Within LDA, a freestanding sheet of NbReS₄ is found to have an ionization potential of 5.97 eV.
Sr₆CN₂Te (P4/mmm) (at 1.5 GPa) was studied in PBEsol (remark: doubtful: the gap is so narrow that the bands may be crossed or inverted), where its theoretical minimum vertical band gap equals 0.105 eV.
Within PBE, ordered Cd₀.₅Zn₀.₅Te (P4̄m2) (+1.6% uniaxial strain along [001], other dimensions held) is found to have a theoretical minimum vertical band gap of 0.646 eV.
Within SCAN, ordered Ta₀.₂₅Nb₀.₇₅N (P6̄m2) (+1.5% biaxial strain in the (0001) plane) is found to have a theoretical band gap Eg of 0.00 eV.
InF₃ (indium fluoride) (R3̄c) (started as R32) was studied in PBEsol, where its cell volume per atom equals 14.9 Å³ per atom. When it is measured, the volume is 15.19 Å³/atom (diffraction).
Within PBEsol, HfWO₅ (Pm) (-1% biaxial strain in the (001) plane) is found to have a lattice constant a of 3.836 Å, a b of 3.757 Å, a lattice parameter c of 6.576 Å, a density ρ of 7.833 g/cm³, a ⟨dNN⟩ of 1.892 Å and a minimum distance from O to its nearest neighbors of 1.790 Å.
Within TPSS, ilmenite-type sodium niobate (R3̄) (remark: doubtful: it includes the strain energy of another functional's geometry) is found to have an E − E(Pm3̄m) of -27.23 meV/atom.
Within vdW-DF-cx, AgAuF₄ (silver tetrafluoroaurate) (I4/mcm) (+1% biaxial strain in the (001) plane) is found to have a theoretical minimum vertical band gap of 0.713 eV.
Within GFN1-xTB (tight binding), In₆PAs₅ (P3m1) (remark: without LO-TO splitting) is found to have a maximum zone-center phonon frequency (no LO-TO splitting) of 335 1/cm.
gray tin (tin) (-0.5% biaxial strain in the (111) plane) was studied in LDA, where its cell volume per atom equals 33.7 Å³ per atom. In the lab, unstrained Sn (Fd-3m) shows a volume of 34.19 Å³/atom (diffraction).
Within r2SCAN, KCuO (I4/mmm) (on the lattice of RbCuO) (remark: doubtful) is found to have a harmonic mean of the directional hole effective masses of 5.348 m_e.
ZrSiGe₂ (P4̄m2) was studied in r2SCAN, where its cell volume per atom equals 25.0 Å³ per atom.